{"formula": "CdCrPa2O8", "sg": "No. 82", "xc": "r2SCAN shifted to the HSE06 gap", "direct absorption onset at α = 1 μm⁻¹ [eV]": 3.48, "calculated absorption threshold measured from the band-gap energy [eV]": 0.09, "direct absorption onset at α = 10 μm⁻¹ [eV]": 3.59, "direct-transition absorption coefficient α(589 nm) [per μm]": 0.00, "η_max of an ideal 0.5 μm thick solar cell (direct transitions only) [%]": 1.3}
{"formula": "Ag2NiTeO6", "sg": "No. 2", "xc": "r2SCAN+U", "elastic stiffness constant C24 [GPa]": 18.7, "elastic stiffness constant C25 [GPa]": 8.8, "elastic stiffness constant C26 [GPa]": -0.6, "elastic stiffness constant C34 [GPa]": 8.5, "elastic stiffness constant C35 [GPa]": 0.1, "elastic stiffness constant C36 [GPa]": -12.5}
{"formula": "Cs4Pb3Cl10", "sg": "I4/mmm", "xc": "r2SCAN+rVV10 shifted to the HSE06 gap", "direct absorption onset at α = 1 μm⁻¹ [eV]": 2.96, "calculated absorption threshold measured from the band-gap energy [eV]": 0.00, "direct absorption onset at α = 10 μm⁻¹ [eV]": 3.72, "direct-transition absorption coefficient α(589 nm) [per μm]": 0.00, "η_max of an ideal 0.5 μm thick solar cell (direct transitions only) [%]": 4.9}
{"formula": "Na6MoAs4", "sg": "No. 186", "xc": "HSE06", "calculated direct band gap [eV]": 1.36, "calculated E_gap with SO coupling [eV]": 1.29}
{"formula": "Y6NiI10", "sg": "No. 2", "xc": "r2SCAN+rVV10", "K/G": 1.46, "speed of longitudinal sound waves [km/s]": 2.91, "speed of sound (transverse waves) [km/s]": 1.74, "vm [km/s]": 1.93, "Debye temperature TD [K]": 173, "minimum lattice thermal conductivity [W m-1 K-1]": 0.33}
{"formula": "VIrPt2", "sg": "No. 123", "xc": "r2SCAN", "size of the spin moment per vanadium atom with spin-orbit interaction included [μ_B]": 1.37, "size of the spin moment per iridium atom with spin-orbit interaction included [μ_B]": 0.30, "total spin moment M_spin with spin–orbit coupling (SOC) [μB per formula unit]": 0.94}
{"formula": "Ta4Nb2Ge3C3", "sg": "No. 15", "xc": "r2SCAN", "heat of formation [eV/atom]": -0.6}
{"formula": "LiHfNiGa", "sg": "No. 216", "xc": "r2SCAN", "hull distance [meV per atom]": 0.0, "cohesive energy [eV/atom]": 4.37, "density [g/cc]": 9.49, "formation energy with SOC [eV/atom]": -0.511}
{"formula": "Ca2Ni4ZnSn3", "sg": "No. 115", "xc": "r2SCAN", "ρλ figure of merit along the worst transport axis [×10⁻¹⁶ Ω m²]": 21.1}
{"formula": "HfZrAuN", "sg": "No. 63", "xc": "r2SCAN", "volume per atom [Å3/atom]": 16}
{"formula": "TiFe2Co3", "sg": "No. 65", "xc": "r2SCAN", "average Ti Bader charge [e]": 1.35, "average Fe Bader charge [e]": 0.22, "average Co Bader charge [e]": -0.60}
{"formula": "monoclinic LuAM", "xc": "r2SCAN", "first-neighbor distance r(Al–O) [Å]": 1.73, "first-neighbor distance r(Lu–O) [Å]": 2.15}
{"formula": "Na4NiTeO6", "sg": "P-1", "xc": "HSE06", "maximum absolute local magnetic moment on Ni (atomic-sphere integration) [μ_B]": 1.71}
{"formula": "SrCoPdAl5", "sg": "No. 44", "xc": "r2SCAN", "D(EF) [per eV per atom]": 0.47}
{"formula": "LaPtAu11", "sg": "No. 12", "xc": "r2SCAN", "average interband dielectric loss factor ε″ over the 800–2500 nm band": 43}
{"formula": "C2H18MnN2O12S2", "sg": "No. 2", "xc": "r2SCAN+U+rVV10", "effective electron mass at 13° to the [101] direction [mₑ]": 0.63, "conduction-band effective mass 9° off the ac-plane normal [mₑ]": 0.81, "effective electron mass at 12° to the [10−1] direction [mₑ]": 1.1}
{"formula": "Sc2ZrIr3", "sg": "Cmmm", "xc": "r2SCAN", "N(EF) with SOC [per eV per atom]": 0.33, "cohesive energy Ec including the spin-orbit interaction [eV/atom]": 6.49}
{"formula": "CuPuBr6", "sg": "C2/m", "xc": "r2SCAN+rVV10", "first-neighbor distance r(Cu–Br) [Å]": 2.46, "first-neighbor distance r(Pu–Br) [Å]": 2.69}
{"formula": "Zr6FeGe2", "sg": "P-62m", "xc": "r2SCAN", "heat of formation [eV/atom]": -0.5}
{"formula": "MgHfCu2", "sg": "No. 123", "xc": "r2SCAN", "first-neighbor distance r(Hf–Cu) [Å]": 2.74, "first-neighbor distance r(Mg–Cu) [Å]": 2.79}
{"formula": "Zr6SiAs2", "sg": "No. 189", "xc": "r2SCAN", "heat of formation [eV/atom]": -1.0}
{"formula": "chromium carbodiimide", "sg": "No. 167", "xc": "r2SCAN shifted to the HSE06 gap", "RI (long-wavelength limit)": 2.42, "ion-clamped dielectric constant": 5.88, "n(589 nm)": 2.63, "double refraction at long wavelengths": 1.114, "double refraction for 589 nm light": 1.384, "direct absorption onset at α = 1 μm⁻¹ [eV]": 3.07}
{"formula": "Cu4Zn3", "sg": "No. 139", "xc": "r2SCAN", "wavelength of the dip in reflectivity [nm]": 440, "minimum reflectance of the dip [%]": 36}
{"formula": "PbV(PO4)2", "sg": "C2/m", "xc": "HSE06", "calculated direct band gap [eV]": 3.02, "calculated E_gap with SO coupling [eV]": 2.98}
{"formula": "BaGa2As2", "sg": "No. 10", "xc": "HSE06", "calculated direct band gap [eV]": 0.54, "calculated E_gap with SO coupling [eV]": 0.53}
{"formula": "Ho2Zn17", "sg": "R-3m", "xc": "r2SCAN", "lightness (L*)": 82, "CIELAB red-green coordinate a*": 2, "CIELAB b*": -6, "chroma (C*ab)": 6}
{"formula": "Ta6VW", "sg": "I4/mmm", "xc": "r2SCAN", "ħω_p [eV]": 4.84, "root-mean-square Fermi velocity [×10⁵ m/s]": 4.10, "resistivity–mean free path product (ρλ) [×10⁻¹⁶ Ω m²]": 9.59, "min. plasma freq. [eV]": 4.70, "maximum plasma frequency [eV]": 5.11, "best-axis ρλ [×10⁻¹⁶ Ω m²]": 9.20}
{"formula": "TaNi3", "sg": "No. 59", "xc": "r2SCAN", "volume per atom [Å3/atom]": 12, "measured": "volume = 12.34 Å³/atom (diffraction)"}
{"formula": "Fe2TiIn", "sg": "No. 123", "xc": "r2SCAN", "first-neighbor distance r(Fe–In) [Å]": 2.72, "first-neighbor distance r(Fe–Ti) [Å]": 2.72}
{"formula": "Hf2NiAl3", "sg": "No. 166", "xc": "r2SCAN", "elastic stiffness constant C11 [GPa]": 272, "elastic stiffness constant C12 [GPa]": 70.5, "elastic stiffness constant C13 [GPa]": 73.6, "elastic stiffness constant C33 [GPa]": 285, "elastic stiffness constant C44 [GPa]": 109, "elastic stiffness constant C14 [GPa]": -2.5}
{"formula": "La5Y3S8", "sg": "R-3m", "xc": "r2SCAN", "reflectivity for light of wavelength 450 nm [%]": 27, "reflectivity for light of wavelength 550 nm [%]": 40, "reflectivity for light of wavelength 633 nm [%]": 68, "reflectivity for light of wavelength 650 nm [%]": 71}
{"formula": "C12H12N2O6", "sg": "No. 2", "xc": "r2SCAN+rVV10", "electron DOS mass mde [mₑ]": 7.6, "conduction-band effective DOS at 300 K [cm⁻³]": 5.2e+20, "E_CB2 − E_CB1 [eV]": 0.39, "mh* [mₑ]": 4.1, "DOS effective mass m*_DOS (holes) [mₑ]": 4.4, "valence-band effective DOS at 300 K [cm⁻³]": 2.3e+20}